Task: estimate the GGA-PBEsol result for TiHfCN in Pm (ε_[001] = +1.6%, uniaxial).
Answer: density of states within about 0.4 eV of the Fermi level 0.296 states/eV per atom, energy relative to the unstrained cell 3.907 meV/atom and uniaxial stress, positive in tension 7.368 GPa

Q: What does optB88-vdW give for a sheet of Ta₂GeO₂?
A: The density of states within about 0.2 eV of the Fermi level is 0.654 states/eV per atom.

Task: estimate the LAK result for NiPt in I4₁/amd (in the unit cell of NiCu).
Answer: theoretical band gap 0.00 eV
In the lab, unstrained Pt0.5Ni0.5 (alloy, disordered fcc, Fm-3m) shows a band gap of 0 eV (a metal, no gap).

Task: estimate the GGA-PBEsol result for CsTlNb2O7 in P4/mmm (at 4 GPa).
Answer: density of states within about 0.4 eV of the Fermi level 0.268 states/eV per atom

Task: estimate the GW (G₀W₀@PBE) result for CaAl2HfO6 in P4/mmm.
Answer: theoretical smallest direct gap 4.584 eV

Task: estimate the GGA-PBE result for RuCoNiAl3 in P3m1.
Answer: theoretical band gap 0.00 eV

Q: What does PBE+D3(BJ) give for TaWS₃Se in P3m1 (+2% biaxial (0001) strain at constant perpendicular cell length)?
A: The density of states within about 0.2 eV of the Fermi level is 0.421 states/eV per atom, the energy relative to the unstrained cell is 11.42 meV/atom and the mean in-plane stress, positive in tension is 4.891 GPa.

Q: What does MACE-MPA-0+D3(BJ) (machine-learned potential) give for ordered InGa₀.₅Al₀.₅O₃ in Cm (remark: without LO-TO splitting)?
A: The highest zone-center phonon is 741 cm⁻¹.

Task: estimate the GGA-PBEsol result for double perovskite Ba₂ZnOsO₆ (P = 3 GPa).
Answer: density of states within about 0.2 eV of the Fermi level 0.480 states/eV per atom, spin polarisation near the Fermi level 79.81 % and largest spin moment on one atom 0.778 μB

Task: estimate the GGA-PBEsol result for Pb₃Ti₂SiO₉ in P4/mmm (P = 7.5 GPa).
Answer: change in volume -3.507 %

Task: estimate the GGA-PBEsol result for ordered In₀.₅Al₀.₅N in P3m1 (+2% biaxial (11-20) strain at constant perpendicular cell length) (remark: doubtful).
Answer: static dielectric constant 11.8

Q: What does PBE+D3(BJ) give for WMo3S4Se4 in P3m1 (-2.4% biaxial strain in the (0001) plane)?
A: The theoretical smallest direct gap is 1.585 eV.

Task: estimate the PBE+D3(BJ) result for MoSSe in P-6m2 (uniaxial [11-20] strain of -1.5%, laterally clamped).
Answer: theoretical band gap 0.73 eV
Experimentally, MoSSe (P3m1) has an optical gap of 1.78 eV (film, 1 layer, 0 K, photoluminescence of the neutral exciton).

Q: What does GGA-PBE give for a sheet of AgHgI₂?
A: The mean distance to the nearest neighbour is 2.863 Å, the height between the outermost atoms is 3.794 Å, the lattice constant a is 4.462 Å, the lattice constant b is 9.782 Å and the mean distance from the Hg site to its 8 nearest neighbours is 3.560 Å.

Task: estimate the rigid-ion Morse (force field) result for ZnSnO₃ in C2/m.
Answer: lowest optical phonon at the zone centre (negative if imaginary) 96.50 cm⁻¹

Task: estimate the GGA-PBEsol result for rhombohedral BiFeO₃ in R3c ((0001) plane strained biaxially by -0.75%).
Answer: strain normal to the (0001) plane 0.689 %